Calculated properties

LDA run on hexagonal BN, under biaxial strain of +0.5% in the (0001) plane finished: theoretical smallest direct gap = 3.303 eV; vs experiment: BN (hexagonal layered, P63/mmc): smallest direct gap 6.36 eV (film, 300 K, photocurrent excitation spectroscopy)